Simulation summary

In4Si3GeO14 [No. 1] was studied in DFT-PBEsol (remark: doubtful: the cell isn't fully relaxed), where its me* equals 0.32 mₑ. Within DFT-r2SCAN, Al2CaB2O7 [No. 155] is found to have an average volume per atom of 13 A^3/atom. SrSi2 (strontium disilicide) [No. 164] was studied in PBEsol+D3(BJ) (remark: doubtful: it includes the strain energy of another functional's geometry), where its ΔHf equals -0.5 eV/atom. In experiments on SrSi2 (I41/amd), the formation enthalpy is -120.9 kJ/mol, or -0.4177 eV/atom (298 K, Knudsen effusion mass spectrometry and weight loss). NiIr3Si2 [No. 115] was studied in DFT-PBEsol, where its elastic constant C33 equals 425.4 GPa, its elastic constant C44 equals 48.69 GPa, its isotropically averaged Drude plasma energy equals 6.870 eV, its basal-plane Drude plasma energy ħω_p equals 7.057 eV, its ħω_p,c equals 6.479 eV and its orientation-averaged ρλ product equals 7.746 10⁻¹⁶ Ω m². Within DFT-HSE06, Mg2ZnP2 [P3m1] is found to have a computed minimum vertical band gap of 2.238 eV. Within DFT-PBEsol, ordered PbS0.25Te0.75 [No. 166] is found to have an average volume per atom of 31 A^3/atom. Within r2SCAN+SOC, CuNa4NCl2 [No. 71] is found to have an average volume per atom of 22 A^3/atom. Y2Zn3MgSi4 [No. 69] was studied in r2SCAN-L, where its average volume per atom equals 18 A^3/atom. Within r2SCAN+D4, ordered AlSb0.75As0.25 [No. 4] is found to have a computed band-gap energy of 0.3 eV. Within DFT-r2SCAN, HfScC2 [No. 194] is found to have an e-ph resistivity at room temperature (I ∥ ab) of 40.11 μΩ·cm, a phonon-limited resistivity along the c axis at room temperature of 14.80 μΩ·cm, an electron-phonon interaction constant lambda of 0.613 and an electron mean free path at room temperature of 4.877 nm. Within DFT-r2SCAN, Nb5Ta [No. 12] (remark: without LO-TO splitting) is found to have a highest optical phonon frequency at Γ of 192 cm^-1. NiMn [No. 51] (same cell size and shape as MnPt) was studied in AM05, where its D(E) averaged from about 0.4 eV below to about 0.4 eV above EF equals 0.858 states/eV per atom and its largest local magnetic moment (spin contribution) equals 3.842 μ_B. Within DFT-r2SCAN, Sr2As2O2Te2Se [C2/m] is found to have a computed band-gap energy of 0.9 eV. TaAlSn2O6 [No. 148] was studied in rMS-RPBEl, where its average volume per atom equals 12 A^3/atom. Nb4N5 [No. 87] ((001) biaxial strain, ε = -1.6%) was studied in DFT-PBEsol, where its D(E) averaged from about 0.2 eV below to about 0.2 eV above EF equals 0.202 states/eV per atom, its E_strained − E_unstrained equals 12.02 meV/atom and its mean in-plane stress (negative in compression) equals -11.39 GPa. Ga4Zn2InMgBa2 [No. 21] was studied in DFT-HSE06, where its bulk elastic modulus equals 46 GPa. Within r2SCAN+rVV10, BaPbHf2O6 [Cm] is found to have a ΔHf of -3.2 eV/atom. TaRu3Si2 [P4/mmm] was studied in OFR2, where its D(E) averaged from about 0.4 eV below to about 0.4 eV above EF equals 0.511 states/eV per atom. ZnCN2 (zinc carbodiimide) [No. 122] was studied in HSE06+BSE, where its binding energy E_bind of the lowest momentum-direct exciton equals 0.796 eV, its optical gap (lowest bright exciton) equals 4.470 eV and its refractive index at 589 nm including excitonic effects equals 1.980. Within DFT (LDA), Bi2BaO4 [No. 166] (remark: doubtful: it includes the strain energy of another functional's geometry) is found to have a ΔHf of -1.8 eV/atom. Within PET-OMat-S (machine-learned potential), Ba2AlTaO6 [Fm-3m] is found to have an average volume per atom of 13 A^3/atom. Within rVV10, Ta3Se2 [No. 139] is found to have an elastic constant C33 of 60.99 GPa, an elastic constant C44 of 10.88 GPa and a νH of 0.288. Within BLYP+D3(BJ), Zn2Cd4Se5Te [No. 8] is found to have an average volume per atom of 28 A^3/atom. Ti3WAl2 [P-3m1] was studied in EAM (force field), where its Hill-averaged shear modulus GH equals 33.81 GPa, its isotropic Young's modulus in the Voigt–Reuss–Hill (VRH) scheme equals 92.64 GPa, its elastic constant C11 equals 186.7 GPa, its elastic constant C12 equals 93.33 GPa, its elastic constant C13 equals 75.71 GPa and its elastic constant C33 equals 207.3 GPa.